formula & space group & case & experimental value & functional & remark & result \\
\hline
PdNi$_{3}$ & Pmmm & - & - & GGA-PBEsol & - & cell volume per atom 11.5 A^3/atom \\
ordered Sc$_{0.25}$In$_{0.25}$Al$_{0.5}$N & P3m1 & (11-20) facet, 6.6 Å film & - & r2SCAN+D3(BJ) & - & calculated lowest direct band-gap energy E$_{dir}$ 1.824 eV \\
TiNbC$_{2}$ & R-3m & (11-20) facet, 4.6 Å film & - & GGA-PBEsol & - & density of states N(E) averaged over approximately E$_{F}$ ± 0.2 eV 0.583 states/eV per atom \\
KZnLaH6 & P3m1 & neutral H vacancy (site 2 of 2), 54-atom cell & - & GGA-PBEsol & - & average outward movement of the atoms coordinating the defect site 0.072 angstrom; largest displacement magnitude among host-lattice atoms 0.087 angstrom \\
Ag & R-3m & - & Ag (Fm-3m): density = 10.5 g/cm³ (pure) & r²SCAN & - & unit cell dimension a 2.888 angstrom; c-axis lattice parameter 21.59 angstrom; density 10.34 g cm⁻³; mean nearest-neighbor separation 2.888 angstrom; shortest interatomic contact 2.888 angstrom \\
Si$_{6}$C$_{5}$Ge & Pmm2 & point defect Al$_\text{Si}$ (site 3 of 4), 1 in 24 & - & GGA-PBEsol & - & substitution energy 0.06 eV \\
RuNi & P4/mmm & - & - & BLYP & doubtful: it includes the strain energy of another functional's geometry & formation enthalpy 0.17 eV atom⁻¹ \\
InAl$_{2}$N$_{3}$ & P3m1 & (11-20) facet, 9.8 Å film & - & PET-OMat-S (machine-learned potential) & - & surface energy σ 1.50 J/m2 \\
LiTaO$_{3}$ & C2/m & - & LiTaO3 (R3c): volume = 10.57 Å³/atom (293 K, diffraction) & SevenNet-0 (machine-learned potential) & - & cell volume per atom 12.3 A^3/atom \\
2H-PbI2 & P-3m1 & neutral I vacancy, under -3% of biaxial strain in the (0001) plane, 27-atom cell & - & GGA-PBE & - & total spin magnetic moment of the cell 0.999 Bohr magnetons; maximum local spin moment 0.070 Bohr magnetons \\
half-Heusler NiMnSb & F-43m & point defect Cu$_\text{Ni}$, 12.5% Cu & - & GGA-PBEsol & - & density of states N(E) averaged over approximately E$_{F}$ ± 0.4 eV 0.300 states/eV per atom; total spin magnetic moment of the cell 33 Bohr magnetons; maximum local spin moment 3.630 Bohr magnetons \\
A-type Y$_{2}$O$_{3}$ & P-3m1 & - & Y2O3 (Ia-3): band gap = 5.6 eV (approximate value) & GGA-PBE & - & calculated lowest direct band-gap energy E$_{dir}$ 4.406 eV \\
TiMoN$_{2}$ & P-6m2 & point defect Mo$_\text{Ti}^{0}$, 36-atom cell & - & r2SCAN+rVV10 & - & density of states N(E) averaged over approximately E$_{F}$ ± 0.4 eV 0.262 states/eV per atom \\
LiMg3Ag4 & Im-3m & Mn substituting for Li, 1 in 4 & - & r²SCAN & - & density of states N(E) averaged over approximately E$_{F}$ ± 0.4 eV 0.317 states/eV per atom; spin polarization near E$_{F}$ -11.57 %; total spin magnetic moment of the cell 4.146 Bohr magnetons; maximum local spin moment 4.293 Bohr magnetons \\
rock-salt MgO & - & point defect Cl$_\text{O}$, 1 in 16 & - & GGA-PBEsol & - & unit cell dimension a 4.317 angstrom; doped-site bond distance d$_{avg}$, averaged over the 6 nearest neighbours 2.358 angstrom; volumetric strain based on volume per atom 7.843 % \\
CoPt$_{2}$Ni & Pmmm & (110) facet, 4.3 Å film & - & GGA-PBEsol & - & density of states N(E) averaged over approximately E$_{F}$ ± 0.2 eV 1.566 states/eV per atom; spin polarization near E$_{F}$ -51.93 %; maximum local spin moment 1.988 Bohr magnetons \\